DFT results

evGW0@r²SCAN predicts that Cu2CdSnS2Se2 [Amm2] has a computed bandgap energy of 0.32 eV. rVV10 predicts that Xe [Fm-3m] has a modulus of rigidity (Hill average) of 3.15 GPa, a modulus of elasticity (Hill average) of 8.08 GPa, an elastic stiffness c11 of 8.48 GPa, an elastic stiffness c12 of 4.97 GPa and an elastic stiffness c44 of 4.67 GPa. r2SCAN gives Ga2TeSe2 [P1] (+1.2% equibiaxial strain in (001)) a cell parameter a of 6.982 Å, a length of lattice vector b of 7.011 Å, a unit cell dimension c of 6.927 Å, a volumetric mass density of 5.009 g/cm³, a ⟨dNN⟩ of 2.438 Å and a minimum first-shell coordination distance d_min of Se of 2.350 Å. r²SCAN+SOC gives ScCuO3 [R-3c] (on the lattice of GdCuO3) a density of electronic states g(E) within roughly 0.2 eV on either side of the Fermi level of 0.288 states/eV per atom. PBEsol+DMFT gives intermetallic MnCoPdAu6 [Cm] a largest persistent d-electron local moment in the paramagnet of 4.015 μ_B and an instantaneous d-shell moment (maximum over sites) of 4.092 μ_B. r2SCAN predicts that Sr4Mg4SnSb3 [Pm] has a volume per atom of 29.9 Å3/atom. MACE-MPA-0 (machine-learned potential) predicts that Mg6SSeTe4 [P3m1] has a formation energy per atom of -1.02 eV atom⁻¹. HSE06 gives the nickel silver tin antimonide Ni3AgSn2Sb [Cm] a density of electronic states g(E) within roughly 0.2 eV on either side of the Fermi level of 0.303 states/eV per atom, a modulus of rigidity (Hill average) of 39.52 GPa, a modulus of elasticity (Hill average) of 105.3 GPa, a Hill-averaged Poisson ratio of 0.333, a longitudinal wave speed cL in a polycrystal of 4.215 km s⁻¹ and a polycrystalline transverse sound velocity of 2.111 km s⁻¹. MACE-MPA-0 (machine-learned potential) predicts that CdAl2O4 [P-42m] has a volume per atom of 13.5 Å3/atom. r2SCAN predicts that the calcium titanium oxide CaTi2O4 [Cmcm] (+0.5% equibiaxial strain in (001)) has a cell parameter a of 3.096 Å, a length of lattice vector b of 9.776 Å, a unit cell dimension c of 10.01 Å, a volumetric mass density of 4.380 g/cm³, a ⟨dNN⟩ of 2.048 Å and a minimum first-shell coordination distance d_min of Ti of 1.964 Å. When CaTi2O4 (orthorhombic CaTi2O4 type (Bbmm), Cmcm) is measured, a = 9.718, b = 9.96, c = 3.14 Å (Bbmm setting, single crystal X-ray diffraction, on the paper's own axes). optB88-vdW predicts that NbW2S3Te3 [Cm] (+2.4% equibiaxial strain in (100)) has a density of electronic states g(E) within roughly 0.2 eV on either side of the Fermi level of 0.369 states/eV per atom. EAM (force field) gives CoPt [Pmma] (at 20 GPa) a bulk modulus B of 306 GPa. PET-OMat-S (machine-learned potential) predicts that intermetallic MnNi6Ga [P-6m2] has a lowest q = 0 optical phonon frequency ν_opt (minus sign if imaginary) of 121.3 cm⁻¹. HSE06 predicts that intermetallic Cu4Rh2NiAl7 [C2/m] has a computed bandgap energy of 0.00 eV. LDA predicts that BaSrAgBi [F-43m] has a formation energy per atom of -0.66 eV atom⁻¹. r2SCAN predicts that intermetallic NbIr2Co [Ama2] (lattice fixed to that of WIr2Co) has an elastic-constant Debye temperature TD of 462.6 K. TASK gives CsRbSnF6 [P312] an average electron effective mass of 1.10 m₀. PET-OMAD-S (machine-learned potential) gives HfNb2Si2C5 [R3m] a modulus of rigidity (Hill average) of 64.99 GPa, a modulus of elasticity (Hill average) of 174.5 GPa, an elastic stiffness c11 of 301.5 GPa, an elastic stiffness c12 of 113.0 GPa, an elastic stiffness c13 of 126.0 GPa and an elastic stiffness c33 of 332.2 GPa. r2SCAN gives IrPd2Ge4 [P-1] (-1% uniaxial strain along [001]) a computed bandgap energy of 0.00 eV. r2SCAN predicts that the cobalt nickel indium antimonide CoNiInSb [Pmma] has a density of electronic states g(E) within roughly 0.2 eV on either side of the Fermi level of 0.545 states/eV per atom, a spin polarisation near the Fermi level of -24.65 % and a largest atomic spin magnetic moment of 1.164 μ_B. rev-vdW-DF2 gives Nb4TeS7 [P3m1] a density of electronic states g(E) within roughly 0.4 eV on either side of the Fermi level of 0.537 states/eV per atom. PBEsol gives Cs2AgCuTe2 [P-6m2] a bulk modulus B of 29 GPa. rev-vdW-DF2 predicts that HfZrTiVS8 [P2/m] (lattice fixed to that of HfZrTiSnS8) has a net magnetic moment μ of 0.08 μB/atom. r²SCAN+rVV10 predicts that FeCo3Ge [Cmcm] (at 4 GPa) has a density of electronic states g(E) within roughly 0.2 eV on either side of the Fermi level of 0.530 states/eV per atom, a spin polarisation near the Fermi level of -37.56 % and a largest atomic spin magnetic moment of 3.014 μ_B. LDA gives Ca2Ti2SnO8 [C2/m] (+1.5% uniaxial strain along [001]) a directional harmonic mean hole mass ⟨1/mh*⟩⁻¹ of 2.482 m₀. BEEF-vdW gives the bismuth vanadium selenide BiVSe4 [C2/m] a net magnetic moment μ of 0.09 μB/atom. MACE-MPA-0 (machine-learned potential) gives the yttrium manganese tin silicide YMn2SnSi [I4mm] (remark: not the ground state) a modulus of rigidity (Hill average) of 48.42 GPa, a modulus of elasticity (Hill average) of 121.0 GPa, an elastic stiffness c11 of 111.7 GPa, an elastic stiffness c12 of 66.88 GPa, an elastic stiffness c13 of 57.02 GPa and an elastic stiffness c33 of 141.5 GPa. PBEsol predicts that intermetallic MnFe3 [R-3m] (ε = +2.4% along [0001], all other strain components zero) (remark: doubtful) has an E_strained − E_unstrained of 7.316 meV per atom. PET-OMat-S (machine-learned potential) gives intermetallic Pu2Au2In [P4/mbm] (remark: not the ground state) a lowest q = 0 optical phonon frequency ν_opt (minus sign if imaginary) of 37.93 cm⁻¹. LAK gives RuNiAl2 [P4/mmm] a computed bandgap energy of 0.00 eV. PBEsol predicts that beta-Si3N4 (uniaxial strain ε = -2.4% along [0001]) has an E_strained − E_unstrained of 10.02 meV per atom and a uniaxial tensile stress (negative in compression) of -12.67 GPa. HSE06 gives the lead mercury selenide PbHgSe2 [Pnma] a computed Eg^dir of 1.373 eV.